{"formula": "chalcopyrite-type zinc tin phosphide", "xc": "PBE", "heat of formation [eV per atom]": -0.20, "experiment": "formation enthalpy -86.6 kJ/mol"}
{"formula": "hexagonal CrMoS4", "sg": "P-6m2", "xc": "HSE06", "calculated minimum vertical band gap [eV]": 0.938}
{"formula": "rhombohedral Mg2CaBa3B3O9F3", "sg": "R3", "xc": "PBE", "heat of formation [eV per atom]": -2.98}
{"formula": "rhombohedral lead hexafluorosilicate", "sg": "R-3", "case": "biaxially strained by +0.5% in the (10-10) plane", "xc": "PBEsol", "conduction-band effective mass [m_0]": 0.87}
{"formula": "calcite calcium carbonate", "xc": "PET-MAD-S 1.6 (machine-learned potential)", "atomic volume [A^3/atom]": 12.3, "experiment": "volume 12.27 Å³/atom (diffraction)"}
{"formula": "tetragonal FeZrHf4As9", "sg": "P4/n", "xc": "PBE", "magnetization M [Bohr magnetons per atom]": 0.10}
{"formula": "C15 Al2Sc", "xc": "PBEsol", "heat of formation [eV per atom]": -0.50, "experiment": "formation enthalpy -141.6 kJ/mol (reaction calorimetry)"}
{"formula": "InGaNAs", "sg": "R3m", "xc": "PET-MAD-S 1.6 (machine-learned potential)", "atomic volume [A^3/atom]": 19.0}
{"formula": "monoclinic Ni4Pd2Co3Fe3", "sg": "Cm", "xc": "PBEsol", "minimum first-shell coordination distance d_min of Ni [angstrom]": 2.455, "distance from Ni to its farthest first-shell neighbor [angstrom]": 2.642}
{"formula": "WTiSSe3", "sg": "P3m1", "xc": "WC", "remark": "doubtful: it includes the strain energy of another functional's geometry", "heat of formation [eV per atom]": -0.85}
{"formula": "rhombohedral Ga3In2As5", "sg": "R3m", "xc": "HSE06", "calculated minimum vertical band gap [eV]": 0.591, "experiment": "Ga0.6In0.4As (alloy, F-43m): band gap 0.9 eV (polycrystal, direct, n-type, extrapolated to 0 K, optical absorption)"}
{"formula": "tungsten disulphide", "case": "2D slab", "xc": "MS2", "E_vac − E_CBM [eV]": 3.88}